Q: What does r2SCAN+rVV10 give for Ga3RuSm3 (space group C2/m)?
A: The atomic volume is 22.5 Å^3/atom.

Task: estimate the HSE06+D3 result for SbSO4F3 (space group P2_12_12_1).
Answer: atomic volume 13.7 Å^3/atom

In experiments on ThGeS (I4/mmm), the volume is 22.18 Å³/atom (diffraction).
Task: estimate the r2SCAN+rVV10 result for ThGeS (space group I4/mmm).
Answer: atomic volume 22.3 Å^3/atom

Task: estimate the r2SCAN0 result for Hf7ZrO16 (space group I-4m2).
Answer: atomic volume 10.9 Å^3/atom

Q: What does r²SCAN give for CuZr2Ge2 (space group C2/m)?
A: The atomic volume is 17.2 Å^3/atom.

Q: What does r2SCAN+rVV10 give for NiBi3 (space group Pnma)?
A: The atomic volume is 26.1 Å^3/atom.

Q: What does r²SCAN give for Li3Ga7 (space group R-3m)?
A: The atomic volume is 17.6 Å^3/atom.

Task: estimate the r²SCAN result for SrCu4P3 (space group P4/mmm).
Answer: atomic volume 15.3 Å^3/atom

Experimentally, SmCoGa4 (Cmcm) has a volume of 17.32 Å³/atom (293 K, diffraction).
Q: What does r2SCAN+rVV10 give for SmCoGa4 (space group Cmcm)?
A: The atomic volume is 16.9 Å^3/atom.

Q: What does r2SCAN+rVV10 give for IrSbTe (space group P2_13)?
A: The atomic volume is 22.1 Å^3/atom.

In experiments on MnBa2B6O12 (R-3), the volume is 11.78 Å³/atom (diffraction).
Task: estimate the r²SCAN result for MnBa2B6O12 (space group R-3).
Answer: atomic volume 11.8 Å^3/atom

Task: estimate the r²SCAN result for IrNiHf4 (space group I422).
Answer: atomic volume 18.8 Å^3/atom

Q: What does r²SCAN give for Ga3Hf3C5 (space group P6_3/mmc)?
A: The atomic volume is 12.3 Å^3/atom.

Task: estimate the r²SCAN result for Ga7InSi8O28 (space group P1).
Answer: atomic volume 11.1 Å^3/atom

Task: estimate the r2SCANh result for Bi3Ge6MoO18 (space group P3).
Answer: atomic volume 14.5 Å^3/atom

Task: estimate the r²SCAN result for PtY2BaO5 (space group P4/mbm).
Answer: atomic volume 14.0 Å^3/atom